- 3R-copper(I) ferrite: DFT-PBEsol (remark: doubtful: it relaxed to a cell whose proportions differ from the given one's by over 8%) net spin moment 0.3 μ_B/atom [measured: saturation moment per atom 1.25 μB (delafossite, rhombohedral, powder, in a saturating field, 8 K, pulsed-field magnetization)]